First-principles data

| compound | space group | case | functional | remark | result | measured |
|---|---|---|---|---|---|---|
| TiGe2O6 | C2 | on the lattice of TiSi2O6 | r2SCAN | - | hole mass (harmonic mean over directions) 3.557 m_e | - |
| WTiO5 | C2 | in the HfWO5 lattice | AM05 | doubtful | mean electron mass 1.55 electron masses | - |
| Janus SnSSe | P3m1 | - | PBE+D3(BJ) | - | mean electron mass 0.31 electron masses | - |
| 2H-silver cobalt oxide | - | (0001) plane strained biaxially by +1.5% | SevenNet-0 (machine-learned potential) | without LO-TO splitting | top optical phonon 503 cm⁻¹ | - |
| GaInPSb | P3m1 | (0001) plane strained biaxially by +1% | PBEsol | - | strain normal to the (0001) plane -0.441 % | - |
| MoTiN2 | P-3m1 | - | LDA | - | energy of formation -1.65 eV per atom | - |
| FeNi | Pm-3m | - | SevenNet-l3i5 (machine-learned potential) | without LO-TO splitting | top optical phonon 253 cm⁻¹ | - |
| Hf2Zr2CN2 | R3m | - | PBE | - | volume 13.9 Å³ per atom | - |
| TiMoHf2O8 | Pm | - | PBEsol | not the ground state; doubtful: the gap is so narrow that the bands may be crossed or inverted | computed band gap 0.13 eV | - |
| alpha-quartz SiO2 | P3221 | +1.6% biaxial strain in the (0001) plane, other dimensions held | LDA | - | mean distance to the nearest neighbour 1.604 Å; shortest distance from O to its first shell of neighbours 1.604 Å; longest distance from O to its first shell of neighbours 1.608 Å | - |
| GaB3N2P2 | Imm2 | (010) plane strained biaxially by +1.6% | MACE-MPA-0+D3(BJ) (machine-learned potential) | - | energy relative to the unstrained cell 9.790 meV/atom; mean in-plane stress, positive in tension 7.580 GPa | - |
| CdSnSe2 | - | free-standing 2D crystal | r2SCAN | doubtful | ionization potential 5.71 eV | - |
| TiBr4 (titanium tetrabromide) | C2/c | (001) plane strained biaxially by +1.2% | r2SCAN+D3(BJ) | - | mean electron mass 4.19 electron masses | - |
| CaSi2 (calcium disilicide) | Fm-3m | - | vdW-DF | - | volume 25.9 Å³ per atom | CaSi2 (P-3m1): volume 22.25 Å³/atom (diffraction) |
| BN | Fmm2 | +2.4% biaxial strain in the (010) plane, other dimensions held | rev-vdW-DF2 | - | energy relative to the unstrained cell 32.21 meV/atom; mean in-plane stress, positive in tension 23.04 GPa | - |
| NiCoGeSi | Pmn21 | uniaxially strained by -1.5% along [100] | PBE | - | density of states within about 0.2 eV of the Fermi level 0.382 states/eV per atom | - |
| NiPdPtCo | Cmmm | uniaxially strained by +0.5% along [001] | PBE | - | volume 13.5 Å³ per atom | - |
| Ru2Cl3Br3 | Amm2 | uniaxial strain ∥ [100]: +3%, transverse dimensions constant | rev-vdW-DF2 | - | mean distance to the nearest neighbour 2.424 Å; shortest distance from Ru to its first shell of neighbours 2.381 Å; longest distance from Ru to its first shell of neighbours 2.494 Å | - |
| TaSi4C2Ge3 | R3m | - | rev-vdW-DF2 | - | energy of formation 0.25 eV per atom | - |
| AlGaCu2O4 | P-3m1 | +2.4% biaxial strain parallel to (0001), zero out-of-plane strain | HSE06 | - | computed band gap 2.71 eV | unstrained CuAl0.5Ga0.5O2 (alloy, R-3m): band gap 2.84 eV (optical absorption) |
| B1 indium nitride | - | - | GFN1-xTB (tight binding) | - | bulk modulus 126 GPa | bulk modulus 170 GPa |
| Hg5SeTe4 | I4/mmm | - | PET-OMAD-S (machine-learned potential) | - | bulk modulus 53 GPa | - |
| Sb2Ge3O9 | - | free-standing 2D crystal, uniaxial strain εyy = +1%, y in-plane and ⊥ shortest lattice vector | PBE0@PBE | - | computed band gap 6.32 eV | - |
| Hg2SSe | R3m | - | MACE-MPA-0 (machine-learned potential) | without LO-TO splitting | top optical phonon 222 cm⁻¹ | - |
| Hg6SSe5 | R3 | in the Cd6SSe5 lattice | r2SCAN | - | mean distance to the nearest neighbour 2.600 Å; mean distance from the Hg site to its 4 nearest neighbours 2.640 Å | - |
| Ti2SiSn | P-6m2 | - | r2SCAN | - | density of states within about 0.2 eV of the Fermi level 0.727 states/eV per atom; mean Fermi velocity 4.477 10⁵ m/s | - |
| NbTaC2 | P3m1 | in the TaNbN2 lattice | r2SCAN | - | density of states within about 0.2 eV of the Fermi level 0.627 states/eV per atom; mean Fermi velocity 4.290 10⁵ m/s | - |
| In2Sc2YN5 | Immm | (100) plane strained biaxially by +1% | PBEsol | doubtful | mean electron mass 0.40 electron masses | - |
| Hf2LaKSe6 | P4/mmm | - | PBE | - | computed band gap 0.20 eV | - |
| Ta2P3 | Pnma | - | PBEsol | - | volume 15.5 Å³ per atom | - |
| B6N5As | Cm | - | r2SCAN | doubtful | hole mass (harmonic mean over directions) 0.300 m_e | - |
| MoVTe4 | P2/m | - | rVV10 | doubtful | density 6.872 g/cm³; mean distance to the nearest neighbour 2.735 Å; lattice constant a 6.290 Å; lattice constant b 3.622 Å; lattice constant c 6.971 Å; β of the conventional cell 90.10 ° | - |